Calculated properties

TlKTeSe₄ (Cm, no. 8) was studied in GGA-PBEsol, where its CBM effective mass equals 0.18 mₑ.

Within r²SCAN+rVV10, Pt₈Mn (I4/mmm, no. 139) ([100], [001] shear strain component = +2.25%) is found to have a magnetic moment of 0.59 μB per atom.

SnAu₃Ag (Cm, no. 8) was studied in r²SCAN, where its mean atomic volume equals 18.6 Å³/atom.

Within MACE-MPA-0+D3(BJ) (machine-learned potential), ScBrI₂ (C2/m, no. 12) (remark: without LO-TO splitting) is found to have a top zone-centre optical mode of 254 cm-1.

Nb₂TiCN₂ (I4mm, no. 107) was studied in PET-OMAD-S (machine-learned potential), where its mean atomic volume equals 10.4 Å³/atom.

Within PET-OMat-S (machine-learned potential), Sr4PtPd (C2/m) is found to have a frequency of the lowest Γ-point optical mode (negative values denote imaginary frequencies) of 35.06 cm-1.

Mg₃RbKGeP₄ (P2, no. 3) (+2.4% uniaxial deformation along [001]) was studied in HSE, where its mean atomic volume equals 25.7 Å³/atom.

m-NbLaO₄ was studied in r²SCAN, where its mean atomic volume equals 14.0 Å³/atom. When NbLaO4 (C2/c) is measured, the volume is 13.85 Å³/atom (diffraction).